DFT results

r2SCAN+D3(BJ)-ATM predicts that CuBiH4 (Cmmm, orthorhombic) (at 3 GPa) (remark: doubtful: it relaxed to a cell whose proportions differ from the given one's by over 8%) has a V/N of 11 Å3/atom.

DFT (PBEsol) gives Pb2ZrNbO6 (Pmm2, orthorhombic) a V/N of 14 Å3/atom.

DFT (PBEsol) gives Mn5NiO8 (R-3m) (remark: not the ground state; doubtful: the cells may be in different spin or electronic states, so their differences needn't come from the stated change) a V/N of 10 Å3/atom.

PET-OMat-S (machine-learned potential) gives NaLi2Sc3N3Cl3 (Cm, monoclinic) (-1.2% biaxial strain in the (010) plane) a V/N of 15 Å3/atom.

rVV10 predicts that GeScGa3Te7 (P3m1) has a V/N of 29 Å3/atom.

DFT (PBE) gives HfSi (P63/mmc, hexagonal) a V/N of 20 Å3/atom. Experiment gives HfSi (Pnma) a volume of 16.97 Å³/atom (diffraction).

EAM (force field) gives FeNi2Cu (R3m, rhombohedral) a V/N of 11 Å3/atom.

rev-vdW-DF2 gives ScGe2SbTe5 (P3m1, trigonal) a V/N of 29 Å3/atom.

DFT-LDA predicts that face-centered cubic Co has a V/N of 10 Å3/atom. In experiments on it, the volume is 11.17 Å³/atom (diffraction).

SevenNet-l3i5 (machine-learned potential) gives Fe3CoB4 (Pm, monoclinic) a V/N of 8 Å3/atom.

PET-OMat-S+D3(BJ) (machine-learned potential) gives WSTe (R3m, rhombohedral) (-0.5% biaxial strain in the (0001) plane) a V/N of 20 Å3/atom.

PBE+D3(BJ) predicts that β-GaS (P63/mmc, hexagonal) has a V/N of 22 Å3/atom. As measured, it has a volume of 21.57 Å³/atom (diffraction).

DFT (PBEsol) gives Tl3Br2I (P-6m2, hexagonal) a V/N of 37 Å3/atom.

PET-OMat-S (machine-learned potential) gives cubic Ag2O a V/N of 19 Å3/atom. Measurements on it find a volume of 17.50 Å³/atom (diffraction).

PET-OMAD-S+D3(BJ) (machine-learned potential) predicts that β-BiI (C2/m) (-0.5% biaxial strain in the (100) plane) has a V/N of 36 Å3/atom. When unstrained BiI (C2/m) is measured, the volume is 39.78 Å³/atom (diffraction).

DFT (PBEsol) gives face-centered cubic Ta a V/N of 18 Å3/atom. As measured, Ta (P-421m) has a volume of 18.34 Å³/atom (diffraction).

GFN1-xTB (tight binding) gives Ge5Si (P3m1, trigonal) (+1.5% biaxial strain in the (11-20) plane) a V/N of 24 Å3/atom.

MACE-MPA-0 (machine-learned potential) predicts that ZrSi2O6 (C222, orthorhombic) has a V/N of 17 Å3/atom.

PET-OMAD-S (machine-learned potential) predicts that CsKGe2Br6 (Pm, monoclinic) (-1% uniaxial strain along [100]) has a V/N of 34 Å3/atom.

r2SCAN+D3(BJ) gives Hg3SO6 (P3121, trigonal) (+1.2% biaxial strain in the (0001) plane) a V/N of 15 Å3/atom. When unstrained Hg3SO6 (P31) is measured, the volume is 14.37 Å³/atom (diffraction).

MACE-MPA-0 (machine-learned potential) predicts that rocksalt NaF (Fm-3m, cubic) (at 9 GPa) has a V/N of 11 Å3/atom. In experiments on NaF (Fm-3m) at ambient pressure, the volume is 12.49 Å³/atom (341 K, diffraction).

PET-OMat-S (machine-learned potential) gives P2MoO8 (Pnnm, orthorhombic) a V/N of 14 Å3/atom.

DFT (PBEsol) gives CeIr2Ga2 (I4/mmm, tetragonal) a V/N of 18 Å3/atom.

DFT (PBEsol) predicts that MgTiO3 (C2/m, monoclinic) (+1% biaxial strain in the (001) plane) has a V/N of 11 Å3/atom. In the lab, unstrained MgTiO3 (R-3) shows a volume of 10.25 Å³/atom (diffraction).